{"compound": "cubic TiNb6Be", "space_group": "No. 200", "method": "r2SCAN meta-GGA", "average volume per atom [Å3/atom]": 17.1}
{"compound": "orthorhombic Ba2CuF6", "space_group": "No. 64", "experiment": "volume 15.09 Å³/atom (diffraction)", "method": "GGA-PBE", "average volume per atom [Å3/atom]": 16.0}
{"compound": "cubic NiAcO3", "space_group": "No. 221", "method": "r²SCAN+U", "average volume per atom [Å3/atom]": 11.9}
{"compound": "demicheleite-(I) (BiSI)", "space_group": "No. 62", "experiment": "volume 29.62 Å³/atom (diffraction)", "method": "rev-vdW-DF2", "average volume per atom [Å3/atom]": 30.8}
{"compound": "orthorhombic SrCa(BH4)3F", "space_group": "No. 20", "method": "r2SCAN meta-GGA", "average volume per atom [Å3/atom]": 10.1}
{"compound": "LiLa2VO6", "space_group": "C2", "method": "r2SCAN meta-GGA", "average volume per atom [Å3/atom]": 14.1}
{"compound": "alpha-PbBiVO5", "method": "r2SCAN meta-GGA", "average volume per atom [Å3/atom]": 16.2}
{"compound": "VTcF6", "space_group": "C2/m", "method": "r²SCAN+U", "average volume per atom [Å3/atom]": 14.4}
{"compound": "Ruddlesden-Popper Sr3Fe2O6", "method": "r²SCAN+U", "average volume per atom [Å3/atom]": 13.8}
{"compound": "hexagonal WFeB", "space_group": "No. 189", "method": "r2SCAN meta-GGA", "average volume per atom [Å3/atom]": 10.4}
{"compound": "tetragonal Ca(O2)2", "space_group": "No. 123", "method": "r2SCAN meta-GGA", "average volume per atom [Å3/atom]": 13.3}
{"compound": "tetragonal ZrNbSi", "space_group": "No. 129", "method": "r2SCAN meta-GGA", "average volume per atom [Å3/atom]": 18.2}
{"compound": "Ca2In2Te3", "space_group": "R-3m", "method": "r2SCAN meta-GGA", "average volume per atom [Å3/atom]": 32.6}
{"compound": "rhombohedral Pb2CrOsO6", "space_group": "No. 148", "method": "r²SCAN+rVV10", "average volume per atom [Å3/atom]": 12.0}
{"compound": "MnFeF4", "space_group": "P2/m", "method": "r²SCAN+U", "average volume per atom [Å3/atom]": 12.6}
{"compound": "orthorhombic LuMn4Si2", "space_group": "No. 65", "method": "r2SCAN meta-GGA", "average volume per atom [Å3/atom]": 15.1}
{"compound": "Ba3Ag2AuP3", "space_group": "Cmcm", "method": "r²SCAN+rVV10", "average volume per atom [Å3/atom]": 25.6}
{"compound": "tetragonal Li2CoBe2", "space_group": "No. 139", "method": "r2SCAN meta-GGA", "average volume per atom [Å3/atom]": 11.4}
{"compound": "monoclinic Li2CrO3", "space_group": "No. 12", "method": "r²SCAN+U", "average volume per atom [Å3/atom]": 8.4}
{"compound": "Ti3Sn", "space_group": "Cmcm", "method": "GGA-PBE", "average volume per atom [Å3/atom]": 18.0}
{"compound": "Co2NiGa", "space_group": "I4/mmm", "method": "r2SCAN meta-GGA", "average volume per atom [Å3/atom]": 11.4}
{"compound": "monoclinic Ta6Cu5Al5Si2", "space_group": "No. 12", "method": "GGA-PBE", "average volume per atom [Å3/atom]": 14.4}
{"compound": "tetragonal LuCo4B4", "space_group": "No. 137", "method": "r2SCAN meta-GGA", "average volume per atom [Å3/atom]": 9.4}
{"compound": "BaCa2Cl6", "space_group": "C2/c", "method": "r²SCAN+rVV10", "average volume per atom [Å3/atom]": 27.2}